Simulation summary

Nb2CN [Imm2, orthorhombic], S-for-N substitution (S_N), 1/8 substitution / DFT-PBE / density of states within about 0.4 eV of the Fermi energy: 0.482 states/eV per atom
BiAsSe2Te [R3m, rhombohedral], two-dimensional crystal, 3-layer / HSE06@PBE (remark: doubtful) / IP: 5.6 eV
OsCaSrH6 [F-43m, cubic], Re-for-Os substitution (Re_Os), 1/4 substitution / DFT-r2SCAN / total magnetic moment per cell: 1 μB / largest single-site spin moment (m_max): 0.904 μB
Pt2Ga3 [P-3m1], (0001) surface, 5.2 Å film / DFT-PBEsol / specific surface energy: 1.2 J/m^2
NiPdSi2(100) surface [Pmn2_1, orthorhombic], 5.1 Å thick film / DFT-PBEsol / specific surface energy: 1.7 J/m^2
alpha-GaLiO2(11-20) surface, 7.3 Å thick film / DFT-PBEsol / electron affinity: 3.4 eV
MoHfSe3Te [P3m1, trigonal], neutral Te-on-Hf antisite (Te_Hf), cell size N_atoms = 24 / r2SCAN+rVV10 / density of states within about 0.4 eV of the Fermi energy: 0.267 states/eV per atom
zinc-blende AlAs, Be-for-Al substitution (Be_Al), 1/27 substitution / DFT-PBE / ΔE_sub: 1.3 eV
orthorhombic GeSe, two-dimensional crystal, 1-layer slab / DFT (LDA) / IP: 4.4 eV [lab value: GeSe (orthorhombic (GeS-type, Pnma)): ionisation energy 5.47 eV (photoemission)]
CuAuZr2Hf2 [C2/m, monoclinic] / DFT-PBEsol / cell length a: 11.70 Å / unit-cell edge length b: 3.211 Å / c-axis lattice parameter: 6.429 Å / mass density: 11.43 g/cc / average nearest-neighbor distance: 2.872 Å / lattice parameter β (conventional cell): 105.7 degrees
Cu3Au-type Pt3Mn, neutral Pt vacancy (V_Pt), cell size N_atoms = 32 / DFT-PBEsol / density of states within about 0.4 eV of the Fermi energy: 0.865 states/eV per atom / spin polarisation near the Fermi level: 30.50 % / largest single-site spin moment (m_max): 3.777 μB
C54 TiSi2(001) surface, 6.4 Å thick film / DFT-PBEsol / density of states within about 0.2 eV of the Fermi energy: 0.879 states/eV per atom
MoSSe [Cm, monoclinic], two-dimensional crystal, 1-layer slab / DFT (LDA) (remark: doubtful) / electron affinity: 3.8 eV
cuprostibite (Cu2Sb) / r2SCAN+SOC (remark: doubtful: it includes the strain energy of another functional's geometry) / ΔHf: 0.0 eV per atom [lab value: formation enthalpy -12.6 kJ/mol (γ)]
ordered W0.5Mo0.5N [Pmm2, orthorhombic] / DFT-PBE / bulk elastic modulus: 355 GPa
FeNi [Cccm, orthorhombic] / DFT-PBE / net magnetic moment μ: 1.6 μ_B/atom [lab value: FeNi (alloy, Fm-3m): saturation moment per atom 1.64 μB (magnetic induction)]
ordered ZnS0.6Se0.4 [Cm, monoclinic], neutral S vacancy (V_S) (site 1 of 3), cell size N_atoms = 30 / DFT-PBEsol / computed largest spacing between adjacent energy levels near the Fermi level: 1.549 eV / computed HOMO-LUMO gap: 1.549 eV
Hg2MgLi4Ge [R3m, rhombohedral] / DFT-PBEsol / cell length a: 4.559 Å / c-axis lattice parameter: 22.85 Å
MgCdO2 [P4/mmm], (110) surface, 11.5 Å film / PW91 / computed direct band gap: 1.880 eV
Ga4CaBaP4(11-20) surface [P-3m1, trigonal], 5.9 Å thick film / DFT-PBE / specific surface energy: 0.8 J/m^2
Al2SrSi2(11-20) surface [P-3m1, trigonal], 10.4 Å thick film / DFT-PBEsol / average nearest-neighbor distance: 2.608 Å / film thickness measured between the outermost atomic centers: 8.648 Å / closest atom–atom distance: 2.438 Å
CuPt-ordered GaAlAs2 [R3m], (11-20) surface, 6.1 Å film / WC (remark: doubtful: it includes the strain energy of another functional's geometry) / specific surface energy: 0.8 J/m^2
PtTiSi2, (010) thin film, ~9 Å thick, indexed on the ordered crystal's axes, outermost Si replaced by Ge / DFT-PBE / average nearest-neighbor distance: 2.443 Å / geometric thickness (center to center of the outermost atoms): 9.297 Å / first-neighbor distance from a substitutional site to the film's host atoms: 2.624 Å
CsRbAgInCl6 [F-43m] / revPBE / isotropic shear modulus μ (Hill approximation): 8.03 GPa / VRH Young's modulus: 21.44 GPa / maximum zone-centre vibrational frequency of the computational cell: 246.7 cm-1 / Poisson's ratio νH in the Hill approximation: 0.335 / longitudinal wave velocity of the polycrystalline aggregate: 3.087 km s⁻¹ / polycrystalline shear wave velocity: 1.538 km s⁻¹